## KCo2In9 (P6/mmm), +1.5% biaxial strain parallel to (10-10)
r2SCAN results
atomic volume: 24 A^3/atom
measured: unstrained KCo2In9 (P6/mmm): volume = 23.63 Å³/atom (293 K, diffraction)

## Ag3Cu3NAs (Pmmm)
PET-OMAD-S (machine-learned potential) results
atomic volume: 22 A^3/atom

## VFe2Co (P4/mmm), uniaxial strain ε = -1.5% along [100]
PBEsol results
remark: doubtful
atomic volume: 11 A^3/atom

## Hf3ZrSi4S4 (I4mm), +1.6% biaxial strain in the (100) plane
CHGNet 0.3.0+D3(BJ) (machine-learned potential) results
atomic volume: 17 A^3/atom

## paraelectric LiNbO3
SevenNet-0+D3(BJ) (machine-learned potential) results
atomic volume: 11 A^3/atom
measured: volume = 10.29 Å³/atom (diffraction)

## AgBaLaTeO6 (F-43m)
PBE results
atomic volume: 15 A^3/atom

## TiAl (P-6m2)
PBE results
atomic volume: 17 A^3/atom

## rutile MgF2 (P4_2/mnm), +1.5% biaxial strain parallel to (001)
PET-MAD-S 1.6 (machine-learned potential) results
atomic volume: 11 A^3/atom
measured: unstrained MgF2 (P42/mnm): volume = 10.87 Å³/atom (diffraction)

## MoNbS4 (P-6m2)
LDA results
atomic volume: 17 A^3/atom

## ordered AlP0.5As0.5 (R3m)
PBE+D4 results
atomic volume: 22 A^3/atom

## ordered Mg0.6Zn0.4O (Immm)
PBEsol results
atomic volume: 10 A^3/atom

## Cu3Sn (P6_3/mmc)
PET-OMat-S (machine-learned potential) results
atomic volume: 14 A^3/atom
measured: Cu3Sn (Cmcm): volume = 14.28 Å³/atom (293 K, diffraction)

## Pt4S3Se3Te2 (Pm), uniaxial strain ε = +1.5% along [100]
PBE+D3(BJ) results
atomic volume: 20 A^3/atom

## Na3HfF8 (Cmcm), -1.5% biaxial strain parallel to (010)
PET-OMAD-S (machine-learned potential) results
atomic volume: 15 A^3/atom

## Y2Re4SiGeC2 (Amm2), +1.6% biaxial strain parallel to (001)
SevenNet-0 (machine-learned potential) results
atomic volume: 16 A^3/atom

## NiAs-type PdSb
PBEsol results
atomic volume: 20 A^3/atom
measured: volume = 20.10 Å³/atom (diffraction)